Crystal  Space group  Theory  Remark  Net magnetic moment [μB per atom]  measured
tetragonal Cr4Fe5  I4/mmm, #139  DFT-r2SCAN  -  1.35  -
orthorhombic Ca5Sb2As  Pnma, #62  r2SCAN+rVV10  -  0.00  -
hexagonal Sc4MgC2Se  P-6m2, #187  DFT-r2SCAN  -  0.00  -
orthorhombic MnAl3  Pnma, #62  DFT-r2SCAN  -  0.69  -
rhombohedral Ba2MgCu2  R-3m, #166  r2SCAN+rVV10  -  0.00  -
monoclinic AgTeSeO6  C2/c, #15  DFT-r2SCAN  -  0.00  -
triclinic LaY3Ru  P-1, #2  DFT-r2SCAN  -  0.00  -
hexagonal Er  P63/mmc, #194  B3LYP  4f moments left out  0.60  saturation moment per atom = 9.1 μB (low-temperature saturation magnetization)